Simulation summary

Q: What does GGA-PBEsol give for hexagonal Rh3Al5 (space group No. 187) (remark: without LO-TO splitting)?
A: The ω_max(Γ) is 373 cm⁻¹.

Q: What does r²SCAN give for NaCl-type BaO (remark: without LO-TO splitting)?
A: The ω_max(Γ) is 104 cm⁻¹.
Measurements on it find a highest zone-centre phonon of 146 cm⁻¹ (infrared TO mode).

Task: estimate the r²SCAN result for trigonal SrMn2Sb2 (space group No. 164) (remark: not the ground state; doubtful: it relaxed to a cell whose proportions differ from the given one's by over 8%; without LO-TO splitting).
Answer: ω_max(Γ) 178 cm⁻¹

Q: What does HSE give for cubic Nb6RuSn (space group No. 200) (remark: without LO-TO splitting)?
A: The ω_max(Γ) is 267 cm⁻¹.

Q: What does r2SCAN+D3(BJ) give for trigonal TiSnS4 (space group No. 156) (-2% isotropic strain within the (0001) plane) (remark: without LO-TO splitting)?
A: The ω_max(Γ) is 396 cm⁻¹.

Q: What does PET-MAD-S 1.6 (machine-learned potential) give for rhombohedral SrTiN2 (space group No. 166) (remark: without LO-TO splitting)?
A: The ω_max(Γ) is 658 cm⁻¹.

Task: estimate the PET-MAD-S 1.6 (machine-learned potential) result for trigonal RbNaTeCl6 (space group No. 149) (remark: without LO-TO splitting).
Answer: ω_max(Γ) 275 cm⁻¹

Task: estimate the GGA-PBEsol result for tetragonal CdSiP2 (space group No. 122) (remark: without LO-TO splitting).
Answer: ω_max(Γ) 476 cm⁻¹

Task: estimate the r2SCAN+D3(BJ) result for SiC (space group Cmmm) (+1.6% biaxial strain in the (001) plane) (remark: without LO-TO splitting).
Answer: ω_max(Γ) 1417 cm⁻¹
As measured, unstrained SiC (3-layer polytype, F-43m) has a highest zone-centre phonon of 795 cm⁻¹ (Raman).

Q: What does GGA-PBEsol give for Al3PAs2 (space group I4/mmm) (remark: without LO-TO splitting)?
A: The ω_max(Γ) is 290 cm⁻¹.

Task: estimate the r²SCAN result for rhombohedral KBrF6 (space group No. 148) (remark: without LO-TO splitting).
Answer: ω_max(Γ) 562 cm⁻¹
Experiment gives it a highest zone-centre phonon of 566 cm⁻¹ (powder, Raman spectroscopy at room temperature).

Q: What does PET-OMAD-S (machine-learned potential) give for monoclinic VW2CN2 (space group No. 5) (10 GPa) (remark: without LO-TO splitting)?
A: The ω_max(Γ) is 759 cm⁻¹.